DFT results

gadolinium vanadate (GdVO4) (space group No. 141), (1 0 0) surface, 7.2 Å slab | r2SCAN | highest spin magnetic moment among all atomic sites: 6.919 Bohr magnetons
Rb4Au2SbBi (space group No. 38), Cd_Au defect, 1 in every 8 substituted | RS-DDH | highest spin magnetic moment among all atomic sites: 0.039 Bohr magnetons
Ba3NiO4 (space group No. 167) | PBEsol | highest spin magnetic moment among all atomic sites: 1.231 Bohr magnetons
sodium gadolinium sulfide (NaGdS2) (space group No. 166) | HSE06 | highest spin magnetic moment among all atomic sites: 6.863 Bohr magnetons
Y3RuO7 (space group No. 20) | MS0 (remark: not the ground state) | highest spin magnetic moment among all atomic sites: 2.085 Bohr magnetons
Rb2NiCl5 (space group I4mm), (100) surface, 14.1 Å film | r2SCAN+rVV10 | highest spin magnetic moment among all atomic sites: 0.865 Bohr magnetons
NiPtO3 (space group R-3), (11-20) surface, 7.7 Å film | HSE06 (remark: not the ground state) | highest spin magnetic moment among all atomic sites: 1.719 Bohr magnetons
La6IrO12 (space group No. 148) | vdW-DF-C09 | highest spin magnetic moment among all atomic sites: 1.475 Bohr magnetons
Na2CrF4 (space group No. 14) | r2SCAN+rVV10 | highest spin magnetic moment among all atomic sites: 3.277 Bohr magnetons
BaMg2MnSe4 (space group No. 11) | PBEsol | highest spin magnetic moment among all atomic sites: 3.997 Bohr magnetons
K2SrBe2F8 (space group No. 166), Ga_Be defect, 1 in every 8 substituted | r2SCAN (remark: doubtful: two programs disagree under PBEsol) | highest spin magnetic moment among all atomic sites: 0.168 Bohr magnetons
Gd2O3, (11-20) film, about 7 Å thick, with Sc for the outermost Gd | PBEsol | highest spin magnetic moment among all atomic sites: 6.806 Bohr magnetons
nickel tantalate (NiTa2O6) (space group No. 136) | PBEsol+U | highest spin magnetic moment among all atomic sites: 1.766 Bohr magnetons; vs measured: ordered moment = 1.6 μB (for Ni, 1.5 K, neutron powder diffraction)
FeCoAl (space group No. 156), Fe_Co^{0} defect (8-fold site), cell size N_atoms = 36 | HSE06 | highest spin magnetic moment among all atomic sites: 3.157 Bohr magnetons
Ga2PAs (space group No. 115), Ga_As^{0} defect, cell size N_atoms = 32 | LDA | highest spin magnetic moment among all atomic sites: 0.000 Bohr magnetons
NaCl-type plutonium monotelluride(1 1 0) surface, 6.5 Å slab | HSEsol | highest spin magnetic moment among all atomic sites: 5.531 Bohr magnetons
tetragonal magnesium cobalt hydride, Mg_Co^{0} defect, cell size N_atoms = 32 | MS1 | highest spin magnetic moment among all atomic sites: 0.375 Bohr magnetons
NaMoF6(0 0 1) surface (space group No. 225), 4.2 Å slab | r2SCAN+rVV10 | highest spin magnetic moment among all atomic sites: 0.591 Bohr magnetons
Rb3IrO4 (space group No. 139) | r2SCAN+D3(BJ) | highest spin magnetic moment among all atomic sites: 0.781 Bohr magnetons
In2GaP2As (space group Cm), neutral In vacancy (site 4 of 4), 36-atom cell | B3PW91 | highest spin magnetic moment among all atomic sites: 0.192 Bohr magnetons
BaMnAs2O8 (space group No. 12) | r2SCAN (remark: not the ground state) | highest spin magnetic moment among all atomic sites: 2.595 Bohr magnetons
VCdI4, atomically thin sheet | r2SCAN | highest spin magnetic moment among all atomic sites: 2.796 Bohr magnetons
TlCrO2Cl2 (space group No. 25), atomically thin sheet, 2-layer slab | rVV10 | highest spin magnetic moment among all atomic sites: 2.518 Bohr magnetons
VNbO4 (space group I41/a), (001) surface, 12.6 Å film | HISS | highest spin magnetic moment among all atomic sites: 1.671 Bohr magnetons